wurtzite zinc oxide [P6_3mc], under uniaxial strain of -2% in the [0001] direction | PBE | cell length a 3.308 angstrom | lattice constant c 5.200 angstrom | theoretical density 5.485 g/cm^3 | mean distance to the closest neighbouring atom 2.000 angstrom | shortest Zn–neighbor distance in the first coordination shell 2.000 angstrom | maximum first-shell bond length around zinc 2.006 angstrom [lab value: unstrained ZnO (hexagonal, P63mc): density = 5606 kg/m³ (293 K); unstrained ZnO (wurtzite, P63mc): a = 3.249, c = 5.205 Å (synthetic)]
PbSiGe2 [P-4m2], under uniaxial strain of +1% in the [110] direction | PBEsol | cell length a 4.161 angstrom | lattice constant c 5.997 angstrom | theoretical density 6.087 g/cm^3 | mean distance to the closest neighbouring atom 2.512 angstrom | shortest Ge–neighbor distance in the first coordination shell 2.455 angstrom | maximum first-shell bond length around germanium 2.684 angstrom
Sm2NiC4 [Ibam] | PBE | cell length a 7.472 angstrom | length of lattice vector b 10.04 angstrom | lattice constant c 5.190 angstrom
KFeCl3 [Pnma], (010)-plane biaxial strain: +0.75% | PBEsol | cell length a 8.648 angstrom | length of lattice vector b 3.644 angstrom | lattice constant c 14.29 angstrom | theoretical density 2.968 g/cm^3 | mean distance to the closest neighbouring atom 2.555 angstrom | shortest K–neighbor distance in the first coordination shell 3.132 angstrom [lab value: KFeCl3 (Pnma): a = 8.712, b = 3.845, c = 14.15 Å (diffraction, on the paper's own axes)]
Na2PdC2 [P-3m1] | PBEsol | cell length a 4.459 angstrom | lattice constant c 5.211 angstrom | theoretical density 3.265 g/cm^3 | mean distance to the closest neighbouring atom 1.952 angstrom | shortest Pd–neighbor distance in the first coordination shell 1.971 angstrom | maximum first-shell bond length around palladium 1.971 angstrom [lab value: a = 4.464 Å (powder diffraction)]
Tb4Ni13C4 [Cmmm] | PBE | cell length a 11.73 angstrom | length of lattice vector b 11.99 angstrom | lattice constant c 3.864 angstrom
BST50 [Fm-3m] | PBEsol | cell length a 7.876 angstrom | theoretical density 5.666 g/cm^3 | mean distance to the closest neighbouring atom 2.132 angstrom
ReMnAl2Sn2 [P-4m2] | PBEsol | cell length a 4.197 angstrom | lattice constant c 6.095 angstrom | theoretical density 8.238 g/cm^3 | mean distance to the closest neighbouring atom 2.644 angstrom
Ru2RhCo [P2/m] | LDA | cell length a 4.478 angstrom | length of lattice vector b 2.607 angstrom | lattice constant c 4.499 angstrom | theoretical density 12.19 g/cm^3 | mean distance to the closest neighbouring atom 2.591 angstrom | angle β between the conventional lattice vectors a and c 109.3 degrees
HfN [P63/mmc], +3% biaxial strain in the (0001) plane | PBEsol | cell length a 3.224 angstrom | lattice constant c 5.334 angstrom | theoretical density 13.31 g/cm^3 | mean distance to the closest neighbouring atom 2.290 angstrom | shortest Hf–neighbor distance in the first coordination shell 2.290 angstrom | maximum first-shell bond length around hafnium 2.290 angstrom [lab value: unstrained HfN (cubic, Fm-3m): density = 13.94 g/cm³ (theoretical density)]
AlBP2 [R3m] | PBE | cell length a 3.537 angstrom | lattice constant c 17.93 angstrom | theoretical density 2.557 g/cm^3 | mean distance to the closest neighbouring atom 2.090 angstrom
BaTaO3 [Pm-3m] | PBE | cell length a 4.120 angstrom | theoretical density 8.697 g/cm^3 | mean distance to the closest neighbouring atom 2.231 angstrom | shortest Ba–neighbor distance in the first coordination shell 2.913 angstrom | maximum first-shell bond length around barium 2.913 angstrom